{"compound": "orthorhombic AgAu5Pd2", "space_group": "Pbam", "method": "r²SCAN", "density of states within about 0.4 eV of the Fermi level [states/eV per atom]": 0.317}
{"compound": "triclinic BiCaBS4", "space_group": "P-1", "system": "neutral S monovacancy (V_S) (site 1 of 3), supercell of 28 atoms", "method": "r²SCAN", "calculated widest gap near the Fermi level [eV]": 1.778, "calculated gap between filled and empty levels [eV]": 1.778}
{"compound": "hexagonal Sn3RhIr2Mg3", "space_group": "P-62m", "system": "neutral Sn monovacancy (V_Sn), supercell of 27 atoms", "method": "PBEsol", "density of states within about 0.4 eV of the Fermi level [states/eV per atom]": 0.481}
{"compound": "AlW", "system": "(001) slab, ~12 Å thick ({100} of the parent cubic lattice), outermost Al replaced by Si", "method": "PBEsol", "density of states within about 0.2 eV of the Fermi level [states/eV per atom]": 0.406}
{"compound": "CoMnBaP2", "system": "(100) slab, thickness t ≈ 8 Å", "method": "PBEsol", "work function [eV]": 3.73}
{"compound": "tetragonal Al2SiS", "space_group": "I-42d", "system": "Se-for-S substitution (Se_S), Se doping level: 6.25%", "method": "r2SCAN+rVV10", "calculated widest gap near the Fermi level [eV]": 1.364, "calculated gap between filled and empty levels [eV]": 1.364}
{"compound": "tetragonal RuWTa4", "space_group": "P4/mmm", "system": "(110) slab, 4.5 Å slab", "method": "optB88-vdW", "density of states within about 0.2 eV of the Fermi level [states/eV per atom]": 1.379}
{"compound": "AuIn", "space_group": "Cmcm", "system": "(001) surface, 8.5 Å film", "method": "HSE06", "remark": "doubtful: it includes the strain energy of another functional's geometry", "surface energy [J/m2]": 0.79}
{"compound": "triclinic Sn4ZrS2Se8", "space_group": "P1", "method": "r2SCAN+D3(BJ)", "lattice constant a [Å]": 3.782, "lattice constant b [Å]": 7.301, "lattice constant c [Å]": 14.50}
{"compound": "Pd5Ag", "space_group": "P4/mmm", "system": "(101) surface, 10.7 Å film", "method": "MS1", "work function [eV]": 4.64}
{"compound": "monoclinic Hf2ZnMgN4", "space_group": "C2", "method": "PBEsol", "remark": "doubtful: it relaxed to a cell whose proportions differ from the given one's by over 8%", "volume [Å³/atom]": 13.6}
{"compound": "HfPdNiAl", "space_group": "P-3m1", "system": "(10-10) surface, 10.8 Å film", "method": "MACE-MPA-0 (machine-learned potential)", "surface energy [J/m2]": 2.08}
{"compound": "tetragonal ZnNiPtTi", "space_group": "I-4m2", "system": "neutral antisite Ti on the Zn sublattice (Ti_Zn), supercell of 32 atoms", "method": "r²SCAN", "mean outward shift of the defect site's first shell of neighbours [Å]": 0.016, "largest shift of a host atom [Å]": 0.043}
{"compound": "orthorhombic Ge2SSe", "space_group": "Pmc21", "system": "nanosheet, 3-layer stack", "method": "PBE0@PBE", "calculated band gap [eV]": 1.99, "experimental value": "bulk Ge2SSe (alloy, Pnma): band gap 1.28 eV (optical absorption)"}
{"compound": "tetragonal InAgMg2Ba", "space_group": "I4mm", "system": "Zn-for-Ag substitution (Zn_Ag), Zn doping level: 20%", "method": "r²SCAN", "density of states within about 0.4 eV of the Fermi level [states/eV per atom]": 0.660}
{"compound": "tetragonal Al5CoTaTi3", "space_group": "P4mm", "system": "neutral Al monovacancy (V_Al) (site 5 of 5), supercell of 40 atoms", "method": "PBEsol", "density of states within about 0.4 eV of the Fermi level [states/eV per atom]": 0.774}
{"compound": "monoclinic Cd2Cs2OSe2", "space_group": "C2/m", "system": "(010) slab, 10.8 Å slab", "method": "HSE06", "calculated smallest direct gap [eV]": 2.562}
{"compound": "Ca2MnSbO6", "space_group": "C2/m", "system": "neutral Sb vacancy, 40-atom cell, from the pure elements", "method": "AM05", "remark": "not the ground state; doubtful: it includes the strain energy of another functional's geometry", "defect formation energy [eV]": 2.60}
{"compound": "triclinic Hf4SSe4Te3", "space_group": "P1", "method": "r2SCAN+D3(BJ)", "lattice constant a [Å]": 3.809, "lattice constant b [Å]": 6.591, "lattice constant c [Å]": 13.44}
{"compound": "trigonal GaIn5P2As4", "space_group": "P3m1", "system": "neutral antisite Ga on the In sublattice (Ga_In) (site 2 of 5), vs. pure elements, 36 atoms/cell", "method": "r2SCAN+rVV10", "defect formation energy [eV]": -0.20}
{"compound": "tetragonal GaIr2CaSi", "space_group": "P4/nmm", "system": "(100) slab, 6.2 Å slab", "method": "r2SCAN+SOC", "surface energy [J/m2]": 1.60}
{"compound": "tetragonal BiPd4La2Sb3", "space_group": "P-4m2", "method": "r2SCAN+D3(BJ)-ATM", "density of states within about 0.4 eV of the Fermi level [states/eV per atom]": 0.399}
{"compound": "CrGaB2O6", "space_group": "R-3", "system": "N substituting for O, 1 in 24", "method": "AM05", "net spin moment of the cell [μB]": 11, "largest spin moment on one atom [μB]": 2.808}
{"compound": "monoclinic AuAgBa4O4F2", "space_group": "C2/m", "method": "HSE06", "mean distance from Au to its 2 nearest neighbours [Å]": 1.999, "mean distance from Ag to its 2 nearest neighbours [Å]": 2.034}
{"compound": "monoclinic Cd5B3O9Cl", "space_group": "Cm", "system": "neutral O monovacancy (V_O) (site 3 of 5), vs. pure elements, 36 atoms/cell", "method": "LDA", "remark": "doubtful: it includes the strain energy of another functional's geometry", "defect formation energy [eV]": 4.81}
{"compound": "Zr6NbRh5", "space_group": "Immm", "method": "PET-OMat-S (machine-learned potential)", "volume [Å³/atom]": 18.2}
{"compound": "monoclinic AuAgK2S2", "space_group": "C2/m", "system": "(010) slab, 9.5 Å slab", "method": "HISS", "calculated smallest direct gap [eV]": 3.389}
{"compound": "Zr2Si", "space_group": "P-62m", "method": "r²SCAN", "volume [Å³/atom]": 19.8, "experimental value": "Zr2Si (I4/mcm): volume 19.29 Å³/atom (diffraction)"}
{"compound": "rhombohedral CuRuCa2O6", "space_group": "R3", "method": "optB88-vdW", "remark": "doubtful: it includes the strain energy of another functional's geometry", "energy of formation [eV/atom]": -2.03}
{"compound": "Y2ZnIn", "system": "(110) film, about 8 Å thick, with Al for the outermost In", "method": "r²SCAN", "work function [eV]": 3.68}
{"compound": "rhombohedral Bi2AuK5", "space_group": "R-3m", "system": "neutral K monovacancy (V_K) (next to 6 Bi and 8 K), supercell of 32 atoms", "method": "LDA", "remark": "doubtful", "net spin moment of the cell [μB]": 0.001, "largest spin moment on one atom [μB]": 0.000}
{"compound": "orthorhombic Ga2In5Sb7", "space_group": "F222", "system": "Cd-for-In substitution (Cd_In) (site 2 of 3), Cd doping level: 10%", "method": "PBEsol", "remark": "doubtful: the cells may differ in a second way, such as a distortion that only some of them made, so their differences needn't come from the stated change", "density of states within about 0.4 eV of the Fermi level [states/eV per atom]": 0.426}